Calculations on rhombohedral K$_2$TaNbO$_6$ (potassium tantalum niobium oxide) in R3m with HSE06@PBE yield a calculated bandgap energy of 4.08 eV. In experiments on KTa0.5Nb0.5O3 (alloy), the band gap is 3.6 eV. With GGA-PBEsol, we obtain for Co5Ni in P2/m (-0.75% biaxial strain in the (001) plane) an average volume per atom of 10.3 Å^3/atom. Calculations on tetragonal Ca-Mn-In compound Ca$_2$MnIn$_8$ in P4/mmm with GGA-PBE yield an E$_{form}$ of -0.21 eV per atom. Calculations on trigonal MgZn$_2$O$_3$ (magnesium zinc oxide) in P3m1 (biaxially strained by -1.5% in the (10$\bar{1}$0) plane) with HSE06@PBE yield a calculated lowest direct bandgap of 2.878 eV. Experiment gives MgZn2O3 (alloy, P63mc) a band gap of 3.99 eV (film, optical transmission).